Calculated properties

* Na₂SnGeBr₆ (R3): r2SCAN formation energy from the elements -1.24 eV atom⁻¹
* In₄Bi (P-3m1): PBEsol+D3 (remark: doubtful: it includes the strain energy of another functional's geometry) formation energy from the elements 0.03 eV atom⁻¹
* Ga3B3As4Sb2 (P3m1): HSE06 (remark: doubtful: it includes the strain energy of another functional's geometry) formation energy from the elements 0.08 eV atom⁻¹
* CuSn₂ (Fm-3m): PBEsol formation energy from the elements -0.01 eV atom⁻¹
* ZrTiC2 (Pmmn): HSE06 formation energy from the elements -0.94 eV atom⁻¹
* nickel monoboride (NiB) (Pnma): TM formation energy from the elements -0.31 eV atom⁻¹ [observed: NiB (Cmcm): formation enthalpy = -46 kJ/mol (quoted from thermochemical reference data)]
* SrY₂Ag₂Au (I4mm): r²SCAN+SOC formation energy from the elements -0.51 eV atom⁻¹
* ordered YAs₀.₇₅Sb₀.₂₅ (Cmmm): HSE06 (remark: doubtful: it includes the strain energy of another functional's geometry) formation energy from the elements -1.69 eV atom⁻¹